Simulation summary

orthorhombic MoW₂O₉ in Cmmm | PBE | K_0 171 GPa
cubic BaTiO3 in Pm-3m | PBE | K_0 162 GPa [experiment: bulk modulus = 200 GPa (cubic perovskite)]
bct Sn in I4/mmm | r²SCAN (remark: doubtful: the k-mesh, or the interpolation on it, may be too coarse) | K_0 44 GPa [experiment: bulk modulus = 56.65 GPa (body-centered tetragonal, high-pressure phase, extrapolated to zero pressure, diamond anvil XRD)]
rock salt SnSe | r²SCAN | K_0 54 GPa [experiment: SnSe (alpha-SnSe, GeS type, orthorhombic Pnma): bulk modulus = 31.1 GPa (synchrotron powder XRD in DAC)]
rhombohedral Zn₂HgCdTe₄ in R3m | Stillinger-Weber (force field) | K_0 48 GPa
trigonal Hg₆SeS₂Te₃ in P31m | Stillinger-Weber (force field) | K_0 49 GPa
antifluorite K₂Se | LDA | K_0 21 GPa
Pt6ZnIn in P4/mmm | MACE-MPA-0 (machine-learned potential) | K_0 190 GPa
trigonal ordered SnS₁.₇₅Se₀.₂₅ in P3m1 | PET-MAD-S 1.6+D3(BJ) (machine-learned potential) | K_0 40 GPa
orthorhombic FeAsI in Pmn2₁ | PBEsol | K_0 97 GPa
tetragonal GaIn₂N₃ in I4̄m2 | GFN1-xTB (tight binding) | K_0 84 GPa
monoclinic GaCu₇ in P2/m | PET-OMAD-S (machine-learned potential) | K_0 140 GPa
orthorhombic Ga₃In₂BSb₆ in Pmm2 | PET-OMat-S (machine-learned potential) | K_0 45 GPa
monoclinic Al₂GaAs₃ in Cm, Cm configuration, 39% heteroatomic pairs | PBEsol | K_0 72 GPa
trigonal Ti₃CN₂ in P3̄m1 | GFN1-xTB (tight binding) | K_0 245 GPa
trigonal ordered Hf₀.₅Ti₀.₅Te₂ in P3̄m1 | PBE+D3(BJ) | K_0 36 GPa
trigonal Zn₃Hg₃SSe₅ in P3m1 | PET-OMAD-S (machine-learned potential) | K_0 56 GPa
AsTe2I in Pmma | PET-MAD-S 1.6 (machine-learned potential) | K_0 26 GPa
monoclinic ZrSSe in C2/m | PBE+D3(BJ) | K_0 37 GPa
fluorite-type CoSi2 in Fm-3m | PET-MAD-S 1.6 (machine-learned potential) | K_0 165 GPa [experiment: CoSi2 (Fm-3m): bulk modulus = 158 GPa (298 K, 660 A film on Si(100), from fitted C11 and C12, Brillouin scattering)]
rhombohedral Zr₃Si₃N₈ in R3̄m | SevenNet-0 (machine-learned potential) | K_0 238 GPa
rhombohedral ordered Ge₀.₂₅Si₀.₇₅ in R3m | PBEsol | K_0 84 GPa
6H-SiC, initial space group P63mc | MEAM (force field) | K_0 230 GPa [experiment: bulk modulus = 218.4 GPa (6H, pressure derivative fixed at 4.19, XRD)]
monoclinic Bi₄AsO₄I in C2/m | SevenNet-0 (machine-learned potential) | K_0 41 GPa
monoclinic ordered Sn₀.₃₇₅Si₀.₆₂₅ in Pm | PBE | K_0 61 GPa
hexagonal VTaC₂ in P6̄m2 | PET-OMAD-S (machine-learned potential) | K_0 316 GPa
orthorhombic ordered Cd₀.₈Hg₀.₂Se in Imm2 | Stillinger-Weber (force field) | K_0 53 GPa
Ti4Pt3RuSi8 in Pm | PET-OMat-S (machine-learned potential) | K_0 134 GPa
tetragonal Sc₂InN₃ in I4/mmm | PET-MAD-S 1.6 (machine-learned potential) | K_0 189 GPa
orthorhombic Zn₂Ga₂Sr in Imm2 | PET-MAD-S 1.6 (machine-learned potential) | K_0 56 GPa
zinc blende GaP | r2SCAN+D4 | K_0 90 GPa [experiment: bulk modulus = 88.3 GPa]
monoclinic NiPtRu₂ in P2/m | MACE-MPA-0 (machine-learned potential) | K_0 268 GPa